{"compound": "TiO2", "space_group": "P3221", "method": "GW (G0W0@PBE)", "calculated direct gap E_g,dir [eV]": 5.685, "measured": "TiO2 (anatase, I41/amd): smallest direct gap 3.5 eV"}
{"compound": "Hf3ZrN4", "space_group": "No. 65", "system": "same cell size and shape as Hf3TiN4", "method": "GGA-PBE", "mean density of states in a window of roughly ±0.2 eV centred on E_F [states/eV per atom]": 0.291}
{"compound": "H2MnO2", "system": "sheet, -1% biaxial strain in its plane", "method": "HSE", "CBM depth below vacuum [eV]": 1.47}
{"compound": "HfV2TiSi8", "space_group": "Cm", "system": "+1% biaxial strain in the (001) plane", "method": "LAK", "mean density of states in a window of roughly ±0.4 eV centred on E_F [states/eV per atom]": 0.413}
{"compound": "TiSiO4", "space_group": "P-6m2", "method": "r²SCAN", "remark": "doubtful", "direction-averaged hole mass m_h (harmonic mean) [m0]": 1.676}
{"compound": "rutile iridium(IV) oxide", "method": "GGA-PBE", "volume [A^3/atom]": 10.9, "measured": "volume 10.68 Å³/atom (diffraction)"}
{"compound": "PdNi3Ge4", "space_group": "No. 6", "system": "+3% strain along the [010] axis, no transverse cell relaxation", "method": "GGA-PBE", "mean density of states in a window of roughly ±0.2 eV centred on E_F [states/eV per atom]": 0.353, "energy difference ΔE with respect to the unstrained lattice [meV atom⁻¹]": 6.655, "tension-positive uniaxial stress [GPa]": 4.848}
{"compound": "K2WAgBr6", "space_group": "Fm-3m", "method": "PET-OMat-S (machine-learned potential)", "volume [A^3/atom]": 32.3}
{"compound": "CdHgBr4", "space_group": "C2/m", "method": "LDA", "volume [A^3/atom]": 27.0}
{"compound": "SnTiTe4", "space_group": "No. 164", "system": "external pressure of 4.5 GPa", "method": "r2SCAN+rVV10", "mean density of states in a window of roughly ±0.2 eV centred on E_F [states/eV per atom]": 0.367}
{"compound": "ZnIn2SiO6", "space_group": "No. 87", "method": "LDA", "remark": "doubtful", "direction-averaged hole mass m_h (harmonic mean) [m0]": 1.369}
{"compound": "YSc2N3", "space_group": "No. 139", "method": "PET-MAD-S 1.6 (machine-learned potential)", "c44 [GPa]": 144.7, "ν_H": 0.167, "longitudinal sound speed in the polycrystalline material [km s⁻¹]": 8.560, "speed of sound (shear waves, polycrystal) [km s⁻¹]": 5.412, "Debye temperature derived from elastic moduli [K]": 763.1}